First-principles data

When Ni2In-type SnMn2 is calculated with DFT (PBEsol), the calculated density is 8.336 g/cc, the average nearest-neighbour interatomic distance is 2.598 Å, the lattice parameter a is 4.425 Å, the cell parameter along the c axis is 5.369 Å and the average first-shell bond length around the Mn site is 2.814 Å. In experiments on it, a = 4.4 Å (NiAs type).

When spinel tricobalt tetrasulfide is calculated with DFT (PBEsol), the calculated density is 5.293 g/cc, the average nearest-neighbour interatomic distance is 2.129 Å, the lattice parameter a is 9.148 Å and the average first-shell bond length around the Co site is 2.192 Å. When it is measured, the density is 4.8 g/cm³ (linnaeite) and a = 9.416 Å (powder).